First-principles data

With HSE06, we obtain for Sr4TiN4 [P-1] a calculated Eg^dir of 2.14 eV, a calculated energy gap including spin-orbit interaction of 1.96 eV, a mass density of 4.59 g/cc and a formation energy ΔEcp relative to the most competing phases of -6 meV per atom.
Calculations on rhombohedral Y2CSe [R-3m] with HSE06 yield a calculated Eg^dir of 0.77 eV and a calculated energy gap including spin-orbit interaction of 0.22 eV.
With HSE06, we obtain for tetragonal CuIn3Sb2Te2 [P-4m2] a calculated Eg^dir of 0.56 eV and a calculated energy gap including spin-orbit interaction of 0.31 eV.
With HSE06, we obtain for Mg2Ge3O8 [P4332] a calculated Eg^dir of 5.40 eV and a calculated energy gap including spin-orbit interaction of 5.36 eV.
Calculations on monoclinic InAlTe3 [Cc] with HSEsol yield a calculated Eg^dir of 1.86 eV, a calculated energy gap including spin-orbit interaction of 1.41 eV, a mass density of 5.24 g/cc and a formation energy ΔEcp relative to the most competing phases of 1 meV per atom.
With r2SCAN, we obtain for orthorhombic LiIn3P2S2 [Fmm2] a calculated Eg^dir of 1.40 eV.
With HSE06, we obtain for PbSb2O6-type SrSb2O6 [P-31m] a calculated Eg^dir of 5.13 eV, a calculated energy gap including spin-orbit interaction of 4.90 eV, a mass density of 5.43 g/cc and a formation energy ΔEcp relative to the most competing phases of -127 meV per atom. In experiments on it, the band gap is 5.0 eV (powder, optical).
Calculations on Li5Fe3Sb2O10 [P1] with r²SCAN+U yield a calculated Eg^dir of 1.95 eV and a calculated energy gap including spin-orbit interaction of 1.76 eV.
Calculations on tetragonal ordered AgIn0.5Al0.5Se2 [I-4] with HSE06 yield a calculated Eg^dir of 1.58 eV.
Calculations on tetragonal BeCdGe2As4 [I-4] with HSE06 yield a calculated Eg^dir of 1.11 eV and a calculated energy gap including spin-orbit interaction of 0.90 eV.
Calculations on α-Rh2O3 with HSE06 yield a calculated Eg^dir of 2.73 eV, a calculated energy gap including spin-orbit interaction of 2.55 eV, a mass density of 8.10 g/cc and a formation energy ΔEcp relative to the most competing phases of -153 meV per atom. Experimentally, Rh2O3 (R-3c) has a band gap of 1.4 eV (I) and a density of 8.2 g/cm³ (hexagonal, 298 K). Experimentally, Rh2O3 (III, Pbca) has a band gap of 1.2 eV.
With r²SCAN0, we obtain for Ba2LuBiO6 [R-3] a calculated Eg^dir of 5.02 eV, a mass density of 8.24 g/cc and a formation energy ΔEcp relative to the most competing phases of -106 meV per atom.
With r²SCAN+U+rVV10, we obtain for monoclinic AlVSe2O8 [P21/c] a calculated Eg^dir of 3.45 eV.
Calculations on orthorhombic CuMg2InS4 [Pmn21] with HSEsol yield a calculated Eg^dir of 2.48 eV, a calculated energy gap including spin-orbit interaction of 2.47 eV, a mass density of 3.42 g/cc and a formation energy ΔEcp relative to the most competing phases of 38 meV per atom.
Calculations on cubic MgV4S8 [F-43m] with HSE06 yield a calculated Eg^dir of 1.65 eV.
Calculations on orthorhombic Hg2CdS3 [Imm2] with HSE06 yield a calculated Eg^dir of 0.91 eV, a calculated energy gap including spin-orbit interaction of 0.90 eV, a mass density of 6.54 g/cc and a formation energy ΔEcp relative to the most competing phases of 2 meV per atom.